Simulation summary

Compound; Space group; Case; measured; Method; Remark; Result
cubic potassium cadmium fluoride; -; -; -; PBE0; -; calculated band gap 5.70 eV
Ti3Se2O4; #5; biaxially strained by +1.5% in the (001) plane; -; DFT (PBE); -; "longest distance from Se to its first shell of neighbours 2.429 Å; strain normal to the (001) plane -1.599 %"
SnHgZnO3; #8; pressurized to 8 GPa; -; revTPSS; -; density of states within about 0.2 eV of the Fermi level 0.046 states/eV per atom
PdCrO2; #12; uniaxial strain ∥ [010]: -3%; -; DFT (PBE); -; volume 11.2 Å³ per atom
CaGaGeH; #156; biaxially strained by -1% in the (0001) plane; -; DFT (PBE); -; lowest optical phonon at the zone centre (negative if imaginary) 139.4 cm⁻¹
lead zirconate (PbZrO3); #38; -; -; DFT (PBE); -; calculated band gap 2.66 eV
In4O4TeSe; #65; -; -; PBEsol+D3; -; density of states within about 0.2 eV of the Fermi level 0.215 states/eV per atom
NaLiAs2F12; #166; pressurized to 1.5 GPa; -; DFT (PBEsol); -; calculated smallest direct gap 4.699 eV
Sn3PtSe8; #12; biaxially strained by -1% in the (001) plane; -; rev-vdW-DF2; -; "lattice constant a 11.65 Å; lattice constant b 7.592 Å; lattice constant c 6.683 Å; density 6.645 g/cm³; mean distance to the nearest neighbour 2.612 Å; shortest distance from Pt to its first shell of neighbours 2.533 Å"
L10 PtZn; #123; biaxially strained by -2.4% in the (001) plane; -; DFT (PBE); without LO-TO splitting; top optical phonon 197 cm⁻¹
Mo3Ag; #223; -; -; PET-OMat-S (machine-learned potential); -; lowest optical phonon at the zone centre (negative if imaginary) 76.77 cm⁻¹
ordered Ga0.4Al0.6As; #119; -; -; DFT (PBE); -; "lattice constant a 4.063 Å; lattice constant c 28.63 Å; density 4.181 g/cm³; mean distance to the nearest neighbour 2.483 Å"
Cu2AuAl; #216; -; -; PET-MAD-S 1.6 (machine-learned potential); without LO-TO splitting; top optical phonon 253 cm⁻¹
HfCoPtSi2; Cmme; -; -; DFT (r2SCAN); -; "density 11.17 g/cm³; mean distance to the nearest neighbour 2.388 Å; lattice constant a 5.424 Å; lattice constant b 9.748 Å; lattice constant c 5.498 Å; mean distance from the Pt site to its 4 nearest neighbours 2.411 Å"
BaGeMoO6; P312; -; -; rVV10; -; energy of formation -2.29 eV per atom
ScBi2GaO6; #148; -; -; DFT (PBEsol); -; volume 12.6 Å³ per atom
ScNbO4; Cmmm; -; -; DFT (PBE); -; "lattice constant a 6.703 Å; lattice constant b 6.919 Å; lattice constant c 3.134 Å; density 4.612 g/cm³; mean distance to the nearest neighbour 2.009 Å; shortest distance from O to its first shell of neighbours 1.967 Å"
Na12Au2CuAgO8; #38; biaxially strained by -1% in the (001) plane; -; DFT (PBE); -; "energy relative to the unstrained cell 1.025 meV/atom; mean in-plane stress, positive in tension -0.917 GPa"
Ta3SbO10; #99; -; -; TPSS; -; calculated smallest direct gap 1.821 eV
TaTiC2; #123; -; -; PET-OMAD-S (machine-learned potential); -; energy of formation -0.89 eV per atom
LaBiFe2O6; #146; biaxially strained by -1.6% in the (0001) plane; unstrained LaBiFe2O6 (orthorhombic perovskite, Pnma): band gap 2.17 eV (ceramic, UV-Vis-NIR diffuse reflectance); DFT (PBEsol); -; calculated band gap 0.00 eV
GeSi6; R3m; +1% biaxial strain in the (0001) plane; -; MACE-MPA-0 (machine-learned potential); -; "energy relative to the unstrained cell 2.424 meV/atom; mean in-plane stress, positive in tension 1.833 GPa"
GeSi2; #44; pressurized to 0.5 GPa; -; DFT (r2SCAN); -; lowest optical phonon at the zone centre (negative if imaginary) 108.9 cm⁻¹
LuRh3B2; #191; -; -; DFT (PBE); -; volume 13.1 Å³ per atom